Simulation summary

With hybrid DFT (HSE06), we obtain for Ba₆Mo₂N₆O [R3̄, No. 148] a volume of 22.2 Å³/atom. Measurements on Ag3PS4 (Pmn21) find a volume of 21.32 Å³/atom (diffraction). With PET-OMAD-S (machine-learned potential), we obtain for Ag₃PS₄ [P4̄3m, No. 215] a volume of 20.9 Å³/atom. Calculations on In2Al2PAs3 [Cmm2] (-3% biaxial strain in the (001) plane) with DFT (r2SCAN) yield a volume of 24.0 Å³/atom. Calculations on Pd₃SeS₅ [R3, No. 146] ((0001) biaxial strain, ε = -1%) with rev-vdW-DF2 yield a volume of 17.5 Å³/atom. With DFT (PBEsol), we obtain for Ir₃CuAl₄ [P2/m, No. 10] a volume of 13.5 Å³/atom. Calculations on VTi₅Al₂ [R3̄m, No. 166] with DFT (r2SCAN) (remark: doubtful) yield a volume of 16.4 Å³/atom. With DFT (r2SCAN), we obtain for Cu6S5Se [C222] a volume of 17.7 Å³/atom. Calculations on TiRhCoPb [F4̄3m, No. 216] with SevenNet-0 (machine-learned potential) (remark: not the ground state) yield a volume of 16.1 Å³/atom. With hybrid DFT (HSE06), we obtain for ordered GaP₀.₂₅As₀.₂₅Sb₀.₅ [Amm2, No. 38] (under 1 GPa) a volume of 24.7 Å³/atom. Calculations on half-Heusler TiNiGe with SevenNet-l3i5 (machine-learned potential) yield a volume of 14.8 Å³/atom. Calculations on PdNiSn₂ [P2₁/m, No. 11] (under 6 GPa) with DFT (r2SCAN) yield a volume of 17.3 Å³/atom. Calculations on C₄H₅NO₄Se [P1̄, No. 2] (uniaxial [010] strain of +0.8%) with HSE06+D3(BJ) yield a volume of 10.7 Å³/atom. Calculations on Cs2InBiBr6 [Fm-3m] with DFT (r2SCAN) yield a volume of 41.1 Å³/atom. Calculations on Ni9AlSn2 [P4/mmm] with DFT (r2SCAN) yield a volume of 12.0 Å³/atom. With DFT (PBEsol), we obtain for ZrRu₃N₄ [Cmmm, No. 65] (under 3 GPa) a volume of 9.9 Å³/atom. Experiment gives UGa (Cmcm) a volume of 21.03 Å³/atom (diffraction). With DFT (r2SCAN), we obtain for UGa [P-6m2] (remark: doubtful) a volume of 19.5 Å³/atom. Calculations on Cs₂HfI₃Cl₃ [Fmm2, No. 42] with SevenNet-l3i5+D3(BJ) (machine-learned potential) yield a volume of 38.4 Å³/atom. With DFT (PBEsol), we obtain for Li₃SbSSe₃ [R3m, No. 160] a volume of 30.4 Å³/atom. With HSE12, we obtain for CaPdPtGe₂ [I4̄m2, No. 119] a volume of 18.8 Å³/atom. With PET-OMat-S (machine-learned potential), we obtain for BaSrMg₅Ag₅ [Pmmm, No. 47] a volume of 24.7 Å³/atom. Calculations on ordered ZrPtGa₀.₅Al₀.₅ [P6̄m2, No. 187] with SG4 yield a volume of 16.8 Å³/atom. With PET-OMat-S (machine-learned potential), we obtain for LuCu₂GeP [I4mm, No. 107] a volume of 15.7 Å³/atom. With DFT (PBEsol), we obtain for Zr₄N₅ [I4/m, No. 87] a volume of 12.8 Å³/atom. With PET-OMat-S (machine-learned potential), we obtain for BaLa₂Co [R3̄m, No. 166] a volume of 37.6 Å³/atom. Calculations on Y₃Sc₂SiTe₅ [C2/m, No. 12] ((010) biaxial strain, ε = +1.6%) with DFT (PBEsol) yield a volume of 29.2 Å³/atom. With BEEF-vdW, we obtain for Pt₂Co₅Ni₃ [P3m1, No. 156] a volume of 12.3 Å³/atom. Calculations on ordered CuGaSi₀.₅Ge₀.₅Se₄ [C2, No. 5] with SevenNet-0+D3(BJ) (machine-learned potential) yield a volume of 22.8 Å³/atom. Experiment gives In2Ge2O7 (C2/m) a volume of 12.54 Å³/atom (diffraction). Calculations on thortveitite-type In₂Ge₂O₇ [C2/m, No. 12] with vdW-DF-cx yield a volume of 13.3 Å³/atom. With rVV10, we obtain for C₆H₂B₂Cl₂Se₄ [P1̄, No. 2] (under 2 GPa) a volume of 16.6 Å³/atom. Calculations on Pb2CdSnTe4 [Imma] (Imma order with 46% unlike pairs) with DFT (PBEsol) yield a volume of 31.1 Å³/atom. With DFT (PBEsol), we obtain for NbCu₂Al [Fm3̄m, No. 225] a volume of 13.8 Å³/atom. Experimentally, Nb5Si3 (I4/mcm) has a volume of 15.91 Å³/atom (diffraction). With MACE-MPA-0 (machine-learned potential), we obtain for Nb₅Si₃ [I4/mcm, No. 140] a volume of 16.1 Å³/atom.